DFT results

When SnGeSi2O8 [Pmmm] (+2.4% uniaxial strain along [010]) is calculated with GGA-PBEsol, the cell volume per atom is 10 Å³/atom. When WSSe [P-6m2, No. 187] is calculated with r2SCAN+D3(BJ)-ATM, the cell volume per atom is 19 Å³/atom. When CuNiSe2 [P3m1, No. 156] is calculated with PET-OMat-S (machine-learned potential), the cell volume per atom is 20 Å³/atom. When Fe6Co [C2/m, No. 12] is calculated with PET-OMat-S (machine-learned potential), the cell volume per atom is 11 Å³/atom. We ran PET-OMat-S (machine-learned potential) on cubic Ti2C (-0.5% biaxial strain in the (001) plane) and found that its cell volume per atom is 13 Å³/atom. We ran optB86b-vdW on KWO3 [Pm-3m, No. 221] and found that its cell volume per atom is 12 Å³/atom. We ran DFT-LDA on NaCl-type HgS and found that its cell volume per atom is 20 Å³/atom. In experiments on HgS (F-43m), the volume is 25.05 Å³/atom (diffraction). When ZrMoS4 [P-6m2, No. 187] (+1% biaxial strain in the (0001) plane) is calculated with GFN1-xTB (tight binding) (remark: doubtful: it relaxed to a cell whose proportions differ from the given one's by over 8%), the cell volume per atom is 20 Å³/atom. We ran GGA-PBE on KLiTi4O8 [F-43m] and found that its cell volume per atom is 12 Å³/atom. When monoclinic BaBiO3 [C2/m, No. 12] is calculated with MACE-MPA-0 (machine-learned potential), the cell volume per atom is 17 Å³/atom. In the lab, it shows a volume of 16.35 Å³/atom (diffraction). We ran MACE-MPA-0 (machine-learned potential) on LaYH6O6 [P-6, No. 174] and found that its cell volume per atom is 10 Å³/atom. When ordered In0.5Ga0.5AlO3 [R3, No. 146] (-1.5% uniaxial strain along [11-20]) is calculated with MACE-MPA-0 (machine-learned potential), the cell volume per atom is 10 Å³/atom. We ran r²SCAN on ordered TiSe0.5S0.5 [Imm2, No. 44] and found that its cell volume per atom is 16 Å³/atom. We ran GGA-PBE on HfLiGa [P-6m2] and found that its cell volume per atom is 17 Å³/atom. When Ag2MnGeSe4 [I-42m, No. 121] is calculated with GGA-PBEsol (remark: not the ground state), the cell volume per atom is 21 Å³/atom. We ran DFT-LDA on ordered Hg0.5Zn0.5S [Cm, No. 8] (+1.5% uniaxial strain along [010]) and found that its cell volume per atom is 22 Å³/atom. When Co2PtAl2 [I4/mmm, No. 139] is calculated with SevenNet-l3i5 (machine-learned potential), the cell volume per atom is 12 Å³/atom. We ran MACE-MPA-0 (machine-learned potential) on Sr2PbHfO6 [P4/mmm, No. 123] and found that its cell volume per atom is 15 Å³/atom. When cubic ReO3 is calculated with GGA-PBEsol, the cell volume per atom is 13 Å³/atom. Experimentally, ReO3 (Pm-3m) has a volume of 13.02 Å³/atom (diffraction). We ran SevenNet-l3i5 (machine-learned potential) on Cu6SnGa [Pmm2, No. 25] and found that its cell volume per atom is 13 Å³/atom. When CaSbI [Fmmm, No. 69] is calculated with GGA-PBE, the cell volume per atom is 34 Å³/atom. When NaTaO3 [R3c] is calculated with r²SCAN, the cell volume per atom is 12 Å³/atom. As measured, NaTaO3 (Pnma) has a volume of 12.54 Å³/atom (diffraction). We ran GGA-PBEsol on Sn [P63/mmc, No. 194] and found that its cell volume per atom is 35 Å³/atom. When Sn (I41/amd) is measured, the volume is 27.06 Å³/atom (298 K, diffraction). When Sn4Si4C5Ge3 [Pm] (-1.5% biaxial strain in the (100) plane) is calculated with r²SCAN, the cell volume per atom is 17 Å³/atom.